Crystal	Space group	Case	measured	Method	Remark	Result
BaCa3Pd	I4mm	-	-	LDA	doubtful: it includes the strain energy of another functional's geometry	formation energy from the elements -0.27 eV atom⁻¹
GaAl2PAs2	P3m1, trigonal	-	-	PBEsol	-	computed energy gap 1.17 eV
Na4Br3Cl	Pm-3m, cubic	-	-	PBEsol	-	formation energy from the elements -1.72 eV atom⁻¹
ZrSiC2	Pmn21, orthorhombic	lattice fixed to that of TiSiC2	-	LDA	-	computed lowest direct band-gap energy E_dir 0.457 eV
VMnRu2	P4/mmm	-	-	MACE-MPA-0 (machine-learned potential)	without LO-TO splitting	highest optical phonon frequency at Γ 243 1/cm
SrAg4Zn	P-6m2, hexagonal	-	-	PBEsol	doubtful	density of states N(E) averaged over approximately EF ± 0.4 eV 0.380 states/eV per atom
CSi5	Cmc21	-	-	LDA	-	computed energy gap 0.00 eV
MgBaSi	P4/nmm, tetragonal	-	-	PBEsol	-	lowest q = 0 optical phonon frequency ν_opt (minus sign if imaginary) -80.78 1/cm
Y2Ag2ZnHgGa4	C222, orthorhombic	-	-	PBEsol	-	ρ_calc 8.188 g cm⁻³; mean nearest-neighbour distance 2.615 Å; a 5.939 Å; b-axis length 10.85 Å; unit-cell parameter c 5.906 Å; mean Y-site bond distance (CN = 16) 3.309 Å
NbWV4	F-43m, cubic	lattice fixed to that of MnWV4	-	HSE06	-	computed energy gap 0.00 eV
CaCu2Zn2B	P4/mmm, tetragonal	-	-	HISS	-	computed energy gap 0.00 eV
K2TiRuC6	Fm-3m, cubic	lattice fixed to that of K2TiRuO6	-	OFR2	-	density of states N(E) averaged over approximately EF ± 0.2 eV 0.429 states/eV per atom
W3Ta8Mo	Immm, orthorhombic	at 4 GPa	-	r2SCAN	-	a 4.573 Å; b-axis length 6.476 Å; unit-cell parameter c 13.68 Å; ρ_calc 17.17 g cm⁻³; mean nearest-neighbour distance 2.778 Å; minimum distance from W to its nearest neighbors 2.782 Å
Fr2Li2Hg2TeSe3	C2, monoclinic	-	-	PBEsol	-	formation energy from the elements -0.85 eV atom⁻¹
TiB	I41/amd, tetragonal	-	TiB (Pnma): formation enthalpy = -160 kJ/mol (298 K)	MACE-MPA-0 (machine-learned potential)	-	formation energy from the elements -0.86 eV atom⁻¹
CsLiHgSe2	I-4m2	-	-	mTASK	-	hole effective mass mh* harmonically averaged over directions 0.825 mₑ
LiTiNO	Pmmn, orthorhombic	-	-	MACE-MPA-0+D3(BJ) (machine-learned potential)	-	average volume per atom 9.1 Å3/atom
Hf4InGa	C2/m, monoclinic	-	-	r2SCAN	doubtful: it relaxed to a cell whose proportions differ from the given one's by over 8%	formation energy from the elements -0.28 eV atom⁻¹
zinc-blende ZnS	F-43m	+3% shear strain between [110] and [001]	unstrained ZnS (F-43m): highest zone-centre phonon = 276.9 cm⁻¹ (inelastic neutron scattering at room temperature)	PBEsol	without LO-TO splitting	highest optical phonon frequency at Γ 282 1/cm
RbCl2F	P4/mmm, tetragonal	+0.5% strain applied along the [100] axis	-	r2SCAN	without LO-TO splitting	highest optical phonon frequency at Γ 446 1/cm
pyrochlore Sc2Si2O7	-	at 2 GPa	-	PBEsol	-	computed energy gap 3.86 eV
Zr3Ni2Ga	P4/mmm, tetragonal	-	-	HSE06	-	average volume per atom 17.1 Å3/atom
Li2TlAsS4	I-42m, tetragonal	-	-	r2SCAN+rVV10	doubtful: it includes the strain energy of another functional's geometry	formation energy from the elements -0.80 eV atom⁻¹
MgGa2As2O7	R32, rhombohedral	-	-	MACE-MPA-0 (machine-learned potential)	-	average volume per atom 14.4 Å3/atom